At the HSE06 level, Cr6SnP in Pm-3 (remark: without LO-TO splitting) shows a highest-frequency Γ mode without LO–TO splitting of 374 cm^-1.
According to r2SCAN, rhombohedral YPd₄Cu₂Si in R3̄m ((0001) in-plane biaxial strain of -1.5%) has a DOS within ~0.2 eV of EF of 0.435 states/eV per atom and an average in-plane stress (tensile positive) of -3.273 GPa.
At the LDA level, monoclinic C₈H₇Cl₄N₂O₂ in P2₁/m (pressurized to 3 GPa) shows a cell volume per atom of 9.7 A^3/atom. In the lab, C8H7Cl4N2O2 (P21/m) at ambient pressure shows a volume of 11.99 Å³/atom (100 K, diffraction).
According to PBEsol, trigonal SrTiV₂O₈ in P3̄m1 (input structure in space group P3̄m1) has an E_form of -2.72 eV per atom.
According to PET-MAD-S 1.6 (machine-learned potential), rhombohedral In₄BAs₄Sb in R3m has a lowest optical phonon frequency at Γ (imaginary shown as negative) of 28.95 cm^-1.
At the HSE06 level, trigonal LaScAg₂Cd₂P₄ in P3m1 shows a cell volume per atom of 20.9 A^3/atom.
At the PBEsol level, monoclinic BaCdTiSe₄ in P2₁/m ((100) in-plane biaxial strain of +1%) (remark: doubtful) shows a conduction-band effective mass of 1.44 m0.
According to HSE06, monoclinic InAl₂GaSb₃As in Pm ((001) in-plane biaxial strain of +2%) has a calculated E_gap of 0.20 eV.
At the LAK level, cubic PtPdSi in F4̄3m (remark: doubtful: it includes the strain energy of another functional's geometry) shows an E_form of -0.65 eV per atom.
At the r2SCAN+SOC level, Cu3Ag in I4/mmm shows a cell volume per atom of 12.9 A^3/atom.
At the PBEsol level, monoclinic Cs₂H₂Te in C2/c ((010) in-plane biaxial strain of +2%) shows a strain energy of 0.964 meV/atom and an average in-plane stress (tensile positive) of 0.245 GPa.
According to rVV10, Y2OS2 in P4/nmm has an elastic modulus C44 of 0.33 GPa and a ν (Hill average) of 0.400.
At the PBEsol level, CrIr7 in Fm-3m shows a lowest optical phonon frequency at Γ (imaginary shown as negative) of 92.30 cm^-1.
According to TASK, LiCdBN2 in I-4m2 (on the lattice of LiMgBN2) has a calculated E_gap of 3.09 eV.
According to r2SCAN, monoclinic Tl₂CaMn₂Te₄ in C2/m has a total magnetic moment per atom of 0.00 μB per atom.
According to PBEsol, orthorhombic Rb₂CuBrCl₂I in Amm2 (remark: not the ground state; doubtful: two programs disagree under PBEsol) has a largest atomic spin magnetic moment of 0.391 Bohr magnetons.
According to N12, UNi2B2C in I4/mmm has an E_form of -0.49 eV per atom.
According to PET-OMat-S (machine-learned potential), tetragonal V₂Pb in I4/mmm has a lowest optical phonon frequency at Γ (imaginary shown as negative) of 135.8 cm^-1.
According to rev-vdW-DF2, monoclinic TaWMo₂S₈ in Cm ((100) in-plane biaxial strain of -2.4%) has a DOS within ~0.4 eV of EF of 0.303 states/eV per atom, a strain energy of 18.81 meV/atom and an average in-plane stress (tensile positive) of -7.027 GPa.
At the PBEsol level, tetragonal ScHfAs in P4/nmm (cell parameters taken from ScHfSb) shows a DOS within ~0.2 eV of EF of 0.896 states/eV per atom, a Voigt–Reuss–Hill shear modulus of 39.06 GPa, a Young's modulus (Voigt–Reuss–Hill average) of 95.63 GPa, an elastic modulus C11 of 92.42 GPa, an elastic modulus C12 of 46.89 GPa and an elastic modulus C13 of 30.61 GPa.
At the r2SCAN level, monoclinic Ag₈Sn₂Sb in C2/m shows a unit cell dimension a of 6.991 Å, a cell length b of 13.10 Å, a lattice parameter c of 5.314 Å, a theoretical density of 8.967 g/cc, an avg. NN distance rNN of 2.813 Å and a β (conventional cell) of 111.6 degrees.
According to PET-OMAD-S (machine-learned potential), rhombohedral YMoN₂ in R3̄m has an E_form of -1.13 eV per atom.
At the HSE06 level, orthorhombic HfZr₃Mo₂Si₄ in Amm2 ((001) in-plane biaxial strain of -2%) (remark: doubtful: the average over energy may be far from the value at the Fermi level itself, and can even change the other way) shows a DOS within ~0.2 eV of EF of 0.248 states/eV per atom.
At the DSH level, trigonal PdTl₂F₆ in P3̄m1 shows a calculated Eg (direct) of 3.674 eV.
At the HSE06 level, Pt in R-3m shows a cell volume per atom of 15.2 A^3/atom. When Pt (Fm-3m) is measured, the volume is 15.08 Å³/atom (diffraction).
According to LDA, cubic LiZrIrSn in F4̄3m has a conduction-band effective mass of 0.52 m0.
At the r2SCAN level, Zr6CuGa2 in P-62m shows a cell volume per atom of 20.2 A^3/atom.
According to SCAN+rVV10, 2H-MoSSe in P6₃mc has a cell volume per atom of 18.9 A^3/atom.
At the MS-PBEl level, cubic Sr₆TaO₈ in Fm3̄m ((001) in-plane biaxial strain of -3%) shows a cell volume per atom of 17.5 A^3/atom.
At the PBEsol level, rhombohedral LaYSbP in R3m shows a B0 of 72 GPa.
At the N12 level, orthorhombic Ag₂HgGeSe₄ in Pmn2₁ ((001) in-plane biaxial strain of +2%) shows a cell volume per atom of 27.0 A^3/atom.
According to HSEsol, monoclinic Sr₂LuAsO₆ in C2/m has a calculated Eg (direct) of 5.404 eV.